Within r2SCAN, B2Al2P3Sb (space group #38) is found to have a lattice parameter a of 3.644 angstrom, a b-axis lattice constant of 7.188 angstrom, a lattice constant c of 10.78 angstrom, a density ρ of 3.413 g/cc, an average nearest-neighbor distance of 2.161 angstrom and a mean separation ⟨d⟩ between antimony and its 4 closest neighbors of 2.380 angstrom.

Within PBEsol, ordered ZnSnP1.5As0.5 (space group #5) (biaxial ε∥ = -1% on (010) ≡ {100}_tet) is found to have a lattice parameter a of 12.60 angstrom, a b-axis lattice constant of 5.731 angstrom and a lattice constant c of 5.624 angstrom.

Within PBE, ordered Al0.5Ga0.5H3 (space group #74) is found to have a lattice parameter a of 6.478 angstrom, a b-axis lattice constant of 6.561 angstrom and a lattice constant c of 9.241 angstrom.

Within PBE, β-TaNO (space group #14) is found to have a lattice parameter a of 5.008 angstrom, a b-axis lattice constant of 5.066 angstrom and a lattice constant c of 5.226 angstrom. Experiment gives it a = 4.968, b = 5.037, c = 5.185 Å (powder, on the paper's own axes).